DFT results

[MACE-MPA-0 (machine-learned potential)] CoAg3 (No. 187), -1% biaxial strain parallel to (0001): strain energy = 2.302 meV atom⁻¹, mean biaxial stress (tension positive) = -2.322 GPa
[DFT-r2SCAN] Cs2Au2Br5Cl (No. 42): theoretical electronic band gap = 0.82 eV
[DFT-r2SCAN] Sb2SeTe2, free-standing 2D crystal, uniaxial ε = +1.5% along the shortest lattice translation: strain energy = 1.238 meV atom⁻¹, uniaxial stress (tension positive) = 0.881 N/m
[MACE-MPA-0 (machine-learned potential)] NbWCr2N2 (P4/nmm), +1.5% biaxial strain in the (100) plane, other dimensions held: strain energy = 7.902 meV atom⁻¹, mean biaxial stress (tension positive) = 7.125 GPa
[PET-OMat-S (machine-learned potential)] delta′-dititanium nitride, +3% biaxial strain parallel to (001): volume = 13.3 Å3/atom; vs experimental value: unstrained Ti2N (I41/amd): volume 12.58 Å³/atom (diffraction)
[DFT-PBEsol] Al2PAs (Cm): heat of formation = -0.50 eV/atom
[HSEsol] WSSe, free-standing 2D crystal: theoretical electronic band gap = 2.22 eV
[LAK] AgCdVO4 (Pnma): conduction-band effective mass = 0.94 m0
[DFT-PBE] AgCrS2 (R3m), +1.5% uniaxial strain along [1-100], other dimensions held: maximum local spin moment = 3.236 μ_B; vs experimental value: unstrained AgCrS2 (R3m): ordered moment 2.66 μB (for Cr, 1.5 K, neutron powder diffraction)
[r2SCAN+SOC] zinc-blende SiGe (F-43m): theoretical direct gap E_g,dir = 2.001 eV
[DFT-r2SCAN] HfMoN2 (No. 187) (remark: doubtful: it includes the strain energy of another functional's geometry): heat of formation = -1.01 eV/atom
[DFT-PBE] Zr5TaC4 (No. 156), external pressure of 1.5 GPa: electronic density of states near the Fermi level (within about 0.2 eV) = 0.528 states/eV per atom
[r2SCAN+D3(BJ)] zinc-blende CdTe (F-43m), +0.5% uniaxial strain along [111]: volume = 34.4 Å3/atom; vs experimental value: unstrained CdTe (F-43m): volume 34.01 Å³/atom (diffraction)
[PBE+D4] rock salt gallium monophosphide (No. 225): K_0 = 98 GPa; vs experimental value: GaP (F-43m): bulk modulus 88.8 GPa
[PET-MAD-S 1.6+D3(BJ) (machine-learned potential)] wurtzite indium mononitride, -0.75% biaxial strain parallel to (10-10) (remark: without LO-TO splitting): ω_max(Γ) = 584 cm-1; vs experimental value: InN (F-43m): highest zone-centre phonon 457 cm⁻¹ (film, Raman scattering)
[DFT-PBE] Mn3SeO6 (No. 148): magnetic moment per atom = 1.30 μB/atom
[DFT (LDA)] Ru3Ni (No. 47): electronic density of states near the Fermi level (within about 0.2 eV) = 1.203 states/eV per atom, average Fermi velocity = 3.796 10⁵ m/s
[PBE+rVV10L] trigonal Te (P3121), -1.5% uniaxial strain along [11-20]: theoretical electronic band gap = 0.00 eV; vs experimental value: unstrained Te (P3121): band gap 0.34 eV (300 K)
[HSE06@PBE] SnSi2Ge3 (No. 9): theoretical electronic band gap = 0.94 eV
[rev-vdW-DF2] GeO (germanous oxide) (No. 36): crystallographic density D_x = 4.882 g/cm3, average nearest-neighbour interatomic distance = 1.956 Å, unit-cell edge length a = 4.495 Å, lattice parameter b = 4.783 Å, cell length c = 11.22 Å, average Ge-site bond length (4 nearest neighbors) = 2.166 Å
[SevenNet-l3i5 (machine-learned potential)] Li2NbPO6 (R3): softest optical mode frequency at q = 0 (negative if unstable) = 166.6 cm-1
[DFT-PBE] Mn6FeNi (Pm-3) (remark: doubtful): unit-cell edge length a = 4.407 Å, crystallographic density D_x = 8.615 g/cm3, average nearest-neighbour interatomic distance = 2.260 Å
[SevenNet-l3i5 (machine-learned potential)] YInTeSe (No. 160): G_VRH = 10.76 GPa, Young's modulus E in the Hill approximation = 28.21 GPa, single-crystal elastic constant C11 = 48.00 GPa, single-crystal elastic constant C12 = 16.30 GPa, single-crystal elastic constant C13 = 17.11 GPa, single-crystal elastic constant C33 = 31.25 GPa
[rev-vdW-DF2] h-boron nitride (No. 194), (0001) biaxial strain, ε_∥ = +3%, ε_⊥ = 0: strain energy = 49.79 meV atom⁻¹, mean biaxial stress (tension positive) = 27.79 GPa